Formula	Space group	Method	Result	experiment
orthorhombic O8 P2 Rb2 V1	#62	r2SCAN+U	gap slope with pressure 22.8 meV/GPa; computed gap slope with log volume -0.65 eV; computed least direct gap slope with log volume -0.65 eV; log moment slope with log volume 0.06; hydrostatic bulk modulus 28.3 GPa	-
tetragonal O6 Pb2 Ti1 Zr1	#99	r2SCAN	gap slope with pressure -0.2 meV/GPa; computed gap slope with log volume 0.01 eV; hydrostatic bulk modulus 96.0 GPa	PbZr0.5Ti0.5O3 (alloy): bulk modulus = 76 GPa (ceramic, sample possibly porous)
monoclinic C5H4O2N2	#11	r2SCAN+rVV10	gap slope with pressure -63.2 meV/GPa; computed gap slope with log volume 1.01 eV; computed least direct gap slope with log volume 1.09 eV; hydrostatic bulk modulus 15.9 GPa	-
Y2Cl3	C2/m	r2SCAN+rVV10	gap slope with pressure -26.4 meV/GPa; computed gap slope with log volume 0.91 eV; computed least direct gap slope with log volume 0.41 eV; hydrostatic bulk modulus 34.5 GPa	-
triclinic Br1 Lu1 Mo1 O4	#2	r2SCAN	gap slope with pressure -10.9 meV/GPa; computed gap slope with log volume 0.67 eV; computed least direct gap slope with log volume 0.75 eV; hydrostatic bulk modulus 61.8 GPa	-
triclinic O5 V2	#2	r2SCAN	gap slope with pressure -1.6 meV/GPa; computed gap slope with log volume 0.07 eV; computed least direct gap slope with log volume 0.48 eV; hydrostatic bulk modulus 47.9 GPa	O5 V2 (Pmmn): bulk modulus = 50 GPa
Pd2In2O7 pyrochlore	-	r2SCAN	gap slope with pressure 17.9 meV/GPa; computed gap slope with log volume -3.81 eV; computed least direct gap slope with log volume -3.81 eV; hydrostatic bulk modulus 213 GPa	-
cubic Fe1 Gd1 H6 Na1	#216	r2SCAN	gap slope with pressure 12.6 meV/GPa; computed gap slope with log volume -0.92 eV; computed least direct gap slope with log volume -1.18 eV; log moment slope with log volume 0.04; hydrostatic bulk modulus 72.8 GPa	-
orthorhombic B6 Li1 Si1	#64	r2SCAN	gap slope with pressure -13.0 meV/GPa; computed gap slope with log volume 2.18 eV; computed least direct gap slope with log volume 1.09 eV; hydrostatic bulk modulus 168 GPa	-
Ba3Cr2O6	R-3c	r2SCAN+U	gap slope with pressure 15.6 meV/GPa; computed gap slope with log volume -1.79 eV; computed least direct gap slope with log volume -0.42 eV; log moment slope with log volume 0.23; hydrostatic bulk modulus 114 GPa	-
TlIO4	I41/a	r2SCAN	gap slope with pressure -208 meV/GPa; computed gap slope with log volume 5.55 eV; computed least direct gap slope with log volume 4.98 eV; hydrostatic bulk modulus 26.7 GPa	-
perovskite ScRhO3	-	r2SCAN	gap slope with pressure 26.8 meV/GPa; computed gap slope with log volume -5.31 eV; computed least direct gap slope with log volume -3.29 eV; hydrostatic bulk modulus 198 GPa	-
orthorhombic Ag1 Cu4 F7	#44	r2SCAN	gap slope with pressure -28.1 meV/GPa; computed gap slope with log volume 1.43 eV; computed least direct gap slope with log volume 1.19 eV; log moment slope with log volume 0.83; hydrostatic bulk modulus 50.7 GPa	-
SrLa2Se4	I-42d	r2SCAN+rVV10	gap slope with pressure -20.0 meV/GPa; computed gap slope with log volume 1.23 eV; computed least direct gap slope with log volume 1.23 eV; hydrostatic bulk modulus 61.5 GPa	-
tetragonal Ga2 Mg1 Te4	#121	r2SCAN+rVV10	gap slope with pressure 24.0 meV/GPa; computed gap slope with log volume -0.79 eV; computed least direct gap slope with log volume -0.79 eV; hydrostatic bulk modulus 33.0 GPa	-
cubic Ca1 F6 Ti1	#225	r2SCAN	gap slope with pressure 37.7 meV/GPa; computed gap slope with log volume -2.41 eV; computed least direct gap slope with log volume -2.41 eV; hydrostatic bulk modulus 63.8 GPa	bulk modulus = 29 GPa (powder, 295 K, high-pressure X-ray diffraction)
RbCdI3·H2O	Cc	r2SCAN+rVV10	gap slope with pressure -16.5 meV/GPa; computed gap slope with log volume 0.21 eV; computed least direct gap slope with log volume 0.21 eV; hydrostatic bulk modulus 12.6 GPa	-
orthorhombic O4 P1 Rb1 Sr1	#62	r2SCAN	gap slope with pressure 108 meV/GPa; computed gap slope with log volume -6.94 eV; computed least direct gap slope with log volume -6.94 eV; hydrostatic bulk modulus 64.2 GPa	-
tetragonal F2 Fe2 O1 Se2 Sr2	#139	r2SCAN	gap slope with pressure -6.1 meV/GPa; computed gap slope with log volume 0.42 eV; computed least direct gap slope with log volume 0.42 eV; log moment slope with log volume 0.10; hydrostatic bulk modulus 69.1 GPa	-
Al2CO	I-42d	r2SCAN	gap slope with pressure -6.1 meV/GPa; computed gap slope with log volume 1.02 eV; computed least direct gap slope with log volume 0.66 eV; hydrostatic bulk modulus 167 GPa	-
rhombohedral Ba1 Mn1 Mo2 O8	#148	r2SCAN+U	gap slope with pressure -69.7 meV/GPa; computed gap slope with log volume 3.24 eV; computed least direct gap slope with log volume 3.15 eV; log moment slope with log volume 0.03; hydrostatic bulk modulus 46.5 GPa	-
cubic Bi4 Cu3 Sc3	#220	r2SCAN	gap slope with pressure 10.6 meV/GPa; computed gap slope with log volume -0.81 eV; computed least direct gap slope with log volume -1.44 eV; hydrostatic bulk modulus 76.8 GPa	-
monoclinic C11H10CrO3	#11	r2SCAN+rVV10	gap slope with pressure -81.1 meV/GPa; computed gap slope with log volume 0.87 eV; computed least direct gap slope with log volume 0.87 eV; hydrostatic bulk modulus 10.7 GPa	-
K2ZnP2O7	P42/mnm	r2SCAN	gap slope with pressure 96.5 meV/GPa; computed gap slope with log volume -4.93 eV; computed least direct gap slope with log volume -4.93 eV; hydrostatic bulk modulus 51.1 GPa	-